DFT results

Within HSE06, monoclinic YAgSn2S4 (P2/m) (remark: doubtful: it includes the strain energy of another functional's geometry) is found to have a formation energy of -0.9 eV per atom.
Within N12, TaRuFeTl (F-43m) is found to have a formation energy of 0.1 eV per atom.
trigonal La6Co2Pd (P-31m) (33% unlike-species pairs, P-31m ordering) was studied in BEEF-vdW, where its formation energy equals -0.2 eV per atom.
Pt2CoAl3 (P4/mmm) was studied in LAK (remark: doubtful: it includes the strain energy of another functional's geometry), where its formation energy equals -0.7 eV per atom.
Within HSE06, hexagonal Ni7Pd2 (P-62m) (remark: doubtful: the cell isn't fully relaxed) is found to have a formation energy of 0.0 eV per atom.
Within PBEsol, rhombohedral Mg2InSbO6 (R3) is found to have a formation energy of -2.1 eV per atom.
rhombohedral Bi2LaInO6 (R3) was studied in r2SCAN, where its formation energy equals -2.0 eV per atom.
Within r2SCAN, Al3Se2S (C2/m) (C2/m order) is found to have a formation energy of -0.5 eV per atom.
Within PBEsol, monoclinic KInS2 (C2) is found to have a formation energy of -0.9 eV per atom.
Within HSE06, Fe2Co2Cu5Au3 (Cm) (remark: doubtful: it includes the strain energy of another functional's geometry) is found to have a formation energy of 0.1 eV per atom.
Within RPA@r²SCAN, rhombohedral CdSiO3 (R-3) is found to have a formation energy of -2.3 eV per atom. Measurements on CdSiO3 (monoclinic, P21/c) find a formation enthalpy of -1189 kJ/mol (298 K).
rhombohedral HgZn5S4Te2 (R3) was studied in LDA, where its formation energy equals -0.6 eV per atom.
Within r2SCAN, Ba4Al (I4/m) is found to have a formation energy of -0.1 eV per atom.
Within HSE06, monoclinic Pb3Se4 (C2/m) (remark: doubtful: it includes the strain energy of another functional's geometry) is found to have a formation energy of -0.3 eV per atom.
Within RPA@r²SCAN, tetragonal CaAl2S4 (I4/m) is found to have a formation energy of -1.7 eV per atom.
orthorhombic Pt5Al3 (Cmmm) was studied in r²SCAN+SOC, where its formation energy equals -0.9 eV per atom. In experiments on Pt5Al3 (Pbam), the formation enthalpy is -704 kJ/mol (quoted from the de Boer and Pretorius compilations).